Benchmark for DyAgSb2 (P4/nmm)

Volume. Calculations give 24.57 Å³/atom with PBE, 23.95 Å³/atom with r2SCAN+rVV10, 24.55 Å³/atom with PET-OMat-S (machine-learned potential), 24.62 Å³/atom with SevenNet-0 (machine-learned potential), 23.44 Å³/atom with PBEsol and 24.46 Å³/atom with r²SCAN. Experiment gives 23.78 Å³/atom (diffraction).